crystal, space group, case, method, result, experimental value
WAl, "P4/nmm, No. 129", -, HSE06, mean atomic volume 15 Å^3/atom, -
Pb4SSeTe2, R3m, at 3 GPa, HSE06, calculated smallest valence-to-conduction band gap at the same k-point 0.817 eV, -
Co2PdSn4, "R-3m, No. 166", -, MACE-MPA-0 (machine-learned potential), mean atomic volume 19 Å^3/atom, -
MgZn4HgO6, "C2, No. 5", -, PBEsol, mean atomic volume 10 Å^3/atom, -
Hf2InC (hafnium indium carbide), "R-3m, No. 166", -, PBEsol, basal-plane resistivity due to electron-phonon scattering at 300 K 9.144 μΩ cm; phonon-induced electrical resistivity in the c direction at 300 K 40.06 μΩ cm; electron-phonon coupling constant λ 0.182; 300 K electron mean free path 16.27 nm, "Hf2InC (P63/mmc): resistivity 19 μΩ cm (300 K), resistivity 20 μΩ cm (polycrystal, 295 K)"
B2NP, "Pmn21, No. 31", at 9 GPa, HSE06, calculated smallest valence-to-conduction band gap at the same k-point 1.597 eV, -
Al5GaSn, "P4/mmm, No. 123", -, PET-OMAD-S (machine-learned potential), arithmetic mean of the Voigt and Reuss shear moduli 10.12 GPa; VRH Young's modulus 28.84 GPa; elastic constant C11 77.48 GPa; elastic constant C12 66.36 GPa; elastic constant C13 51.05 GPa; elastic constant C33 83.50 GPa, -
Ag2Ir5, I4/mmm, -, PBEsol, elastic constant C33 337.3 GPa; elastic constant C44 116.7 GPa; Poisson's ratio (Hill) 0.288; isotropic aggregate V_P 4.759 km/s; transverse elastic wave velocity in the polycrystal 2.598 km/s; elastic Debye temperature θ_D 351.8 K, -